We ran DFT (LDA) on an ultrathin sheet of HfZrN2Br2 (+6% uniaxial strain in its plane, at right angles to a shortest lattice vector, other dimensions held) and found that its mean NN distance is 2.334 Å, its z_max − z_min of the atomic positions is 6.301 Å, its shortest bond length from Br to its first coordination sphere is 2.817 Å and its maximum first-shell Br–neighbour separation r_max is 3.189 Å.
We ran rev-vdW-DF2 on PbMgI4 (R-3m) (remark: doubtful) and found that its unit-cell parameter c is 21.91 Å.
We ran PW91 on NaWO3 (Pm-3m) and found that its volume per atom is 12.0 Å³ per atom. Experimentally, it has a volume of 11.50 Å³/atom (diffraction).
When ZrN (Fm-3m) (on the lattice of TiN) is calculated with DFT (LDA), the DOS near EF (about ±0.2 eV) is 0.251 states/eV per atom and the average electron speed at the Fermi level is 12.44 10⁵ m/s.
When manganese metatitanate (R3c) (+1.5% biaxial strain in the (0001) plane) is calculated with DFT-r2SCAN (remark: doubtful), the mh* (harmonic average over directions) is 4.490 m₀.
We ran LDA (VWN) on TiSiC2 (R3m) and found that its mh* (harmonic average over directions) is 1.325 m₀.
When Ta5NbN3 (Cm) is calculated with PET-MAD-S 1.6 (machine-learned potential), the lowest zone-center optical phonon frequency (negative if imaginary) is 90.54 cm-1.
When GeSiO4 (P-421m) (-1.2% biaxial strain in the (100) plane) is calculated with rigid-ion Morse (force field), the volume per atom is 8.8 Å³ per atom.
When Cs2BaSnI6 (P4/m) (+1% biaxial strain in the (001) plane) is calculated with DFT-PBEsol, the volume per atom is 50.6 Å³ per atom.
When AuNiSn2 (P3m1) is calculated with DFT-r2SCAN, the volume per atom is 19.7 Å³ per atom.
We ran DFT (LDA) on Pb2HfTiO6 (Fm-3m) (-1% biaxial strain in the (001) plane) (remark: doubtful) and found that its average electron effective mass is 0.73 m₀.
We ran DFT-PBE on C54 titanium disilicide (+1.2% biaxial strain in the (001) plane) and found that its unit-cell edge length a is 4.861 Å, its unit-cell edge length b is 8.364 Å, its unit-cell parameter c is 8.536 Å, its calculated density is 3.982 g/cm³, its mean NN distance is 2.546 Å and its shortest bond length from Ti to its first coordination sphere is 2.560 Å. Experimentally, TiSi2 (Fddd) has a = 4.8, b = 8.268, c = 8.552 Å (diffraction, on the paper's own axes). Experimentally, unstrained TiSi2 (orthorhombic, Fddd) has a density of 3.9 g/cm³.